With DFT-r2SCAN, we obtain for monoclinic TiZrN₂ (C2/m) (on the lattice of HfZrN2) a density of states N(E) averaged over approximately EF ± 0.4 eV of 0.431 states/eV per atom.
With DFT-HSE06, we obtain for trigonal SnY₄S₇ (P-3m1) (at 1 GPa) a theoretical smallest direct gap of 2.062 eV.
With SG4, we obtain for orthorhombic bismuth antimonate (BiSbO₄) (Cmmm) a Debye characteristic temperature from elastic data of 384.8 K.
With r2SCAN-L, we obtain for orthorhombic CoAl₂SO₈ (Cmmm) (+1.6% biaxial strain in the (001) plane) a density of states N(E) averaged over approximately EF ± 0.4 eV of 0.158 states/eV per atom, a spin polarisation in the vicinity of the Fermi level of -68.35 % and a max. atomic spin moment ms of 0.669 μ_B.
With r2SCAN0, we obtain for C6H8N2O2 (P21/c) (+2% biaxial strain in the (010) plane, other dimensions held) a theoretical smallest direct gap of 4.259 eV.
With PET-OMat-S (machine-learned potential), we obtain for L21 MnCo₂Al (+0.75% biaxial strain in the (001) plane) a strain energy Es of 1.188 meV/atom and a mean in-plane normal stress in the tension-positive convention of 2.197 GPa.
Calculations on trigonal AgAuNiBi (P3m1) with rev-vdW-DF2 yield a density of states N(E) averaged over approximately EF ± 0.2 eV of 0.521 states/eV per atom and a Fermi velocity averaged over the Fermi surface of 5.442 10⁵ m/s.
With PET-MAD-S 1.6 (machine-learned potential), we obtain for Hg3SnPb2As3Sb3 (Cm) an enthalpy of formation of 0.07 eV atom⁻¹.
Calculations on RbSbV2O6 (I-42m) (at 9 GPa) with DFT-r2SCAN yield an atomic volume of 10.9 Å3/atom.
With r2SCAN+D3(BJ), we obtain for orthorhombic TiSe₅ (Cmcm) a refractive index at 589 nm of 2.537, a refractive index at 193 nm of 1.080 and an optical constant k at λ = 193 nm of 1.480.
Calculations on hexagonal Mn₆NiBi₂ (P-62m) with PBEsol+SOC (remark: not the ground state) yield a magnetization M of 2.27 μB per atom.
Calculations on tetragonal CaMnO₂ (P4/mmm) (on the lattice of CaFeO2) with optB88-vdW yield a theoretical band gap of 0.00 eV.
Calculations on Y4GaScN6 (C2/m) with evGW0@r2SCAN yield a theoretical band gap of 1.39 eV.
Experimentally, unstrained ZrPtSi (Pnma) has a volume of 16.17 Å³/atom (295 K, diffraction). Calculations on orthorhombic ZrPtSi (Pnma) (-1% uniaxial strain along [001]) with DFT-r2SCAN yield an atomic volume of 16.3 Å3/atom.
Calculations on CoFe8Ni3 (P2/m) with EAM (force field) yield a G_Hill of 60.98 GPa, a VRH-averaged elastic modulus E of 162.2 GPa, a polycrystalline Poisson's ratio ν (Hill average) of 0.330, an isotropic aggregate VP of 5.432 km s⁻¹, a speed of sound (shear waves, polycrystal) of 2.737 km s⁻¹ and a Debye characteristic temperature from elastic data of 403.8 K.
Calculations on Ge3SbO4F3 (P1) with SevenNet-l3i5+D3(BJ) (machine-learned potential) yield an atomic volume of 16.4 Å3/atom.